Calculated properties

crystal & symmetry & system & functional & remark & result & experiment \\
\hline
FeLa₂LiO₆ & R-3 & point defect Sc_Fe, 1 of 4 replaced & TPSSh & not the ground state; doubtful: the run may have ended in a false, metastable or unconverged electronic or spin state & computed widest DOS gap near the Fermi level EF 1.047 eV; total spin moment per cell 11 Bohr magnetons; largest single-site spin moment (m_max) 2.478 Bohr magnetons & - \\
ScIn4AlN6 & P3m1 & - & HISS & - & computed widest DOS gap near the Fermi level EF 2.319 eV; computed energy gap between occupied and unoccupied states 2.319 eV & - \\
Mn₂Li₄Br₇Cl & Imm2 & dopants on mutually distant sites & HSE06 hybrid DFT & - & computed widest DOS gap near the Fermi level EF 4.421 eV; computed energy gap between occupied and unoccupied states 4.421 eV; total spin moment per cell 20 Bohr magnetons; largest single-site spin moment (m_max) 4.651 Bohr magnetons; energy change ΔE on forming the pair from isolated defects 0.000 eV & - \\
ZnMgSi₂P₄ & I-4 & point defect Au_Mg, 1 of 5 replaced & HSE06 hybrid DFT & - & computed widest DOS gap near the Fermi level EF 1.028 eV; computed energy gap between occupied and unoccupied states 0.288 eV; total spin moment per cell 1 Bohr magnetons; largest single-site spin moment (m_max) 0.172 Bohr magnetons & - \\
LaNa₂KCl₆ & R3 & point defect Mg_Na (site 1 of 2), 1 of 6 replaced & PBE0 & - & computed widest DOS gap near the Fermi level EF 5.573 eV; computed energy gap between occupied and unoccupied states 1.619 eV; total spin moment per cell 1 Bohr magnetons; largest single-site spin moment (m_max) 0.431 Bohr magnetons & - \\
Zn₆BeS₄Te₃ & Cm & point defect v_Te× (next to 2 Be and 2 Zn), 28-site supercell & r²SCAN+D3(BJ) & - & computed widest DOS gap near the Fermi level EF 1.295 eV; computed energy gap between occupied and unoccupied states 1.295 eV & - \\
Zn₈BeTe₉ & Cm & middle impurity pair & HSE06 hybrid DFT & - & computed widest DOS gap near the Fermi level EF 2.399 eV; computed energy gap between occupied and unoccupied states 2.399 eV; energy change ΔE on forming the pair from isolated defects -0.056 eV & - \\
SrV2P4O14 & P-1 & Sb substituting for P (site 1 of 2), 1 in 8 & r2SCAN meta-GGA & - & computed widest DOS gap near the Fermi level EF 1.835 eV; computed energy gap between occupied and unoccupied states 0.514 eV & - \\
manganese carbodiimide & R-3m & - & PBEsol+U & - & computed widest DOS gap near the Fermi level EF 2.553 eV; computed energy gap between occupied and unoccupied states 2.553 eV & band gap 3.4 eV (powder, 295 K, N K-edge X-ray emission and absorption) \\
chalcopyrite AgAlSe$_2$ & - & beryllium on the silver site, 1 in every 8 substituted & DFT (PBEsol) & - & computed widest DOS gap near the Fermi level EF 1.081 eV; computed energy gap between occupied and unoccupied states 0.000 eV & undoped AgAlSe2 (I-42d): band gap 2.7 eV (powder, diffuse reflectance) \\
HgCdSSe & Cm & point defect v_S× (site 2 of 4), 32-site supercell & HSE06 hybrid DFT & - & computed widest DOS gap near the Fermi level EF 1.288 eV; computed energy gap between occupied and unoccupied states 1.288 eV & - \\
Cd7S5Se2 & I-4m2 & neutral Cd vacancy (site 1 of 4), 28-atom cell & HSE06 hybrid DFT & doubtful: the moment doesn't fit the electron count, so bands are partly filled on this k-mesh & computed widest DOS gap near the Fermi level EF 1.274 eV; computed energy gap between occupied and unoccupied states 0.000 eV; total spin moment per cell 1.25 Bohr magnetons; largest single-site spin moment (m_max) 0.335 Bohr magnetons & - \\
Ba3NiO4 & R-3c & Sn substituting for Ni, 1 in 4 & DFT (PBEsol) & doubtful & computed widest DOS gap near the Fermi level EF 0.970 eV & - \\
Al₃Sc₄N₇ & Cm & - & r²SCAN+D3(BJ)-ATM & - & computed widest DOS gap near the Fermi level EF 0.951 eV; computed energy gap between occupied and unoccupied states 0.951 eV & - \\
AgYSeTe & Cmm2 & point defect v_Y× (next to 4 Se and 2 Te), 32-site supercell & HSE06 hybrid DFT & - & computed widest DOS gap near the Fermi level EF 0.977 eV; computed energy gap between occupied and unoccupied states 0.000 eV & - \\
Cu3Nb2O8 & P-1 & Lu substituting for Nb, 1 in 4 & r²SCANh & not the ground state; doubtful: the cell isn't fully relaxed & computed widest DOS gap near the Fermi level EF 1.395 eV; computed energy gap between occupied and unoccupied states 1.395 eV; total spin moment per cell 4 Bohr magnetons; largest single-site spin moment (m_max) 0.732 Bohr magnetons & Cu3Nb2O8 (P-1): band gap 2.5 eV (film, 145 nm, 295 K, UV-vis absorption edge) \\